Q: What does r2SCAN meta-GGA give for LaRhGe₃ in Pm3̄n?
A: The volume per atom is 19.3 Å³/atom.

Task: estimate the derived from HSE06, and from the study of self-trapping (r²SCAN, with the carrier's self-interaction removed), with any spin-orbit correction result for LaTiClF₆ in Pnma.
Answer: theoretical bandgap with any SOC correction, minus the depth of the electron polaron level 1.75 eV

Q: What does r²SCAN+rVV10 give for Ba₄C₇ in P2₁2₁2₁?
A: The modulus of rigidity is 18 GPa and the Young's modulus E is 47 GPa.

Task: estimate the r²SCAN+U result for Ca₅V₃O₁₃ in P1̄.
Answer: site magnetic moment (max.) 0.87 Bohr magnetons, magnetization 0.00 T and energy change from FM to the most stable non-FM ordering -5.8 meV per magnetic atom

Task: estimate the r2SCAN meta-GGA result for the (11-20) surface of Ca3WO6 in R3 (atoms: as cut, against: GaN).
Answer: semilocal IP 8.45 eV, EA (semi-local DFT) 4.46 eV, ΔEc relative to GaN without a hybrid functional -0.84 eV, semilocal valence band offset (hole barrier) from GaN 2.48 eV and limiting barrier height for carriers from GaN without a hybrid functional -0.84 eV

Q: What does r2SCAN meta-GGA give for the (011̄1) TlAlTeO₆ surface in P321 (remark: may be polar)?
A: The E_surf is 1.15 J/m².

Q: What does r²SCAN+rVV10 give for ZrSiSe in I4/mmm?
A: The ΔEf is -1.20 eV/atom.

Task: estimate the r2SCAN meta-GGA result for BiSbP₆ in P2₁3.
Answer: net magnetic moment μ 0.00 μ_B/atom

Q: What does r²SCAN+U give for BaCo₂(AsO₄)₂ in R3̄?
A: The volume per atom is 13.1 Å³/atom.
Experimentally, it has a volume of 13.08 Å³/atom (293 K, diffraction).

Task: estimate the r2SCAN meta-GGA result for NiCo2AsTe2 in Cmcm.
Answer: net magnetic moment μ 0.00 μ_B/atom

Q: What does HSE06 hybrid DFT give for Li₂Mg₃F₈ in P4₃2₁2?
A: The theoretical bandgap energy is 8.86 eV.

Q: What does r2SCAN meta-GGA give for Zr12Sn2TcSiO32 in Fmm2?
A: The ΔEf is -3.27 eV/atom.

Task: estimate the r²SCAN, initial state alone result for Ca₂AgZn₃As₄ in P3̄m1 (element: Ca).
Answer: average Ca 2p3/2 binding energy in the initial-state approximation 344.53 eV and initial-state ΔEB of Ca 2p3/2 (max − min over sites) 0.38 eV

Q: What does r2SCAN meta-GGA give for cubic CaSiO3 perovskite in Pm-3m?
A: The density is 4.24 g/cm³, the energy relative to the most stable decomposition products is 195 meV per atom and the cohesive energy is 6.14 eV/atom.
As measured, it has a density of 4.25 g/cm³ (perovskite).

Task: estimate the r²SCAN+rVV10 result for Ba2CaCu2Si2 in P-3m1.
Answer: net magnetic moment μ 0.00 μ_B/atom

Q: What does r²SCAN+rVV10 give for TlLaO₂ in R3̄m?
A: The net magnetic moment μ is 0.00 μ_B/atom.

Task: estimate the r2SCAN meta-GGA result for CsLa₃Hf₄Sb₂Te₂O₂₄ in P3̄.
Answer: ΔEf -2.71 eV/atom

Task: estimate the r2SCAN meta-GGA result for La₃YRu₆Os₂ in R3̄m.
Answer: net magnetic moment μ 0.00 μ_B/atom

Q: What does r2SCAN meta-GGA give for Zr₂Cu₂Zn₁₅ in R3̄m?
A: The modulus of rigidity is 67 GPa and the Young's modulus E is 168 GPa.

Q: What does DD-r²SCANH with spin-orbit coupling give for CaAl₂As₂ in P6₃/mmc?
A: The difference between the lowest direct and fundamental band gaps (E_dir − Eg) in DD-r2SCANH is 1.09 eV.

Task: estimate the r²SCAN+rVV10 result for KMnO₄ in Pnma.
Answer: density 2.92 g/cm³ and cohesive energy 4.22 eV/atom
Measurements on KMnO4 (Pnma) find a density of 2.7 g/cm³ (293 to 298 K) and a cohesive energy of 2203.8 kJ/mol, or 3.8068 eV per atom (enthalpy of atomisation at 298 K).

Q: What does an optimally tuned hybrid (PBE-based, with a spin-orbit correction) give for LiZn₂GaO₄ in Pmn2₁?
A: The theoretical smallest vertical gap minus fundamental gap at the optimally tuned hybrid level is 0.00 eV.

Q: What does HSE06 hybrid DFT give for FeMoO₄ in P4̄3m?
A: The theoretical Eg^dir is 2.78 eV, the density is 4.43 g/cm³ and the energy relative to the most stable decomposition products is 87 meV per atom.
In the lab, FeMoO4 (β (MnMoO4 type, monoclinic), C2/m) shows a density of 4.368 g/cm³ (X-ray density).

Task: estimate the band alignment in G0W0 (on r²SCAN's bands) result for the (001) HgGaS₂Cl surface in I4̄.
Answer: G0W0 ionization potential of the most stable surface 9.04 eV and depth of the G0W0 quasiparticle conduction band edge below the vacuum level 6.21 eV